RbRaAs (P63/mmc) / r2SCAN / cell volume per atom: 37 A^3/atom
trigonal MnNb2S6Ta (P-3m1) / r²SCAN+rVV10 / cell volume per atom: 19 A^3/atom
orthorhombic strontium sulfate (Pbcn) / r2SCAN / cell volume per atom: 13 A^3/atom; vs measured: SrSO4 (Pnma): volume 12.78 Å³/atom (diffraction)
monoclinic AuPTi (P21/m) / r²SCAN+rVV10 / cell volume per atom: 16 A^3/atom
trigonal BeMo2N4Zn (P3m1) / r2SCAN / cell volume per atom: 10 A^3/atom
rhombohedral Al2S5Zr (R3m) / r²SCAN+rVV10 / cell volume per atom: 21 A^3/atom
monoclinic CrNbO5 (P21/m) / r²SCAN+U+rVV10 / cell volume per atom: 13 A^3/atom
rhombohedral Ag4P3 (R32) / r²SCAN+rVV10 / cell volume per atom: 17 A^3/atom
trigonal OSeW (P312) / r²SCAN+rVV10 / cell volume per atom: 16 A^3/atom
cubic Hg3InLi3Sb4 (P-43m) / r²SCAN+rVV10 / cell volume per atom: 26 A^3/atom
cubic Co8Mn3Si5 (Pm-3m) / r2SCAN / cell volume per atom: 11 A^3/atom
tetragonal O6Rh2W (P42/mnm) / r2SCAN / cell volume per atom: 11 A^3/atom
monoclinic ErFeZn2 (C2) / r2SCAN / cell volume per atom: 17 A^3/atom
monoclinic Ca4O5Sn (P2/m) / r2SCAN / cell volume per atom: 15 A^3/atom
triclinic P5Pd3Ru (P1) / r²SCAN+rVV10 / cell volume per atom: 17 A^3/atom
cubic carbon dioxide (Pa-3) / r²SCAN+rVV10 / cell volume per atom: 13 A^3/atom; vs measured: volume 14.82 Å³/atom (150 K, diffraction)
trigonal Cu3FeGaO9Rh3 (P3m1) / r²SCAN+U+rVV10 / cell volume per atom: 11 A^3/atom
(O2)2Al4(F2)F14 (Pm) / r²SCAN+rVV10 / cell volume per atom: 12 A^3/atom
Mn2Co4Ga (R-3m) / r2SCAN / cell volume per atom: 12 A^3/atom
monoclinic Lu2NiO5 (C2/m) / r²SCAN+U / cell volume per atom: 12 A^3/atom
rhombohedral La2N3NbO3Ti (R3) / r²SCANh / cell volume per atom: 13 A^3/atom
orthorhombic FeN2Sn (Pna21) / r2SCAN / cell volume per atom: 14 A^3/atom
Ta20B13 (I4/mcm), no spin / r2SCAN / cell volume per atom: 13 A^3/atom
LaTiSbS6 (Cmc21) / r²SCAN+rVV10 / cell volume per atom: 23 A^3/atom
AuCr2SbO4 (P3) / r²SCAN+U+rVV10 / cell volume per atom: 13 A^3/atom
cubic ruthenium dioxide (Pa-3), spin-unpolarized / r2SCAN / cell volume per atom: 9 A^3/atom; vs measured: RuO2 (P42/mnm): volume 10.46 Å³/atom (diffraction)
MnHfO3 (R3c) / r²SCAN+U / cell volume per atom: 12 A^3/atom
orthorhombic BCo2Ir (Pnma) / r2SCAN / cell volume per atom: 10 A^3/atom
BBi (P-1) / r²SCAN+rVV10 / cell volume per atom: 22 A^3/atom
Ba3Zn3Bi4 (Pnma) / r2SCAN / cell volume per atom: 33 A^3/atom
tetragonal Br3GeRb5Zn (P4/nmm) / r2SCAN / cell volume per atom: 45 A^3/atom
Sr3ZrSe5 (Cmcm) / r2SCAN / cell volume per atom: 30 A^3/atom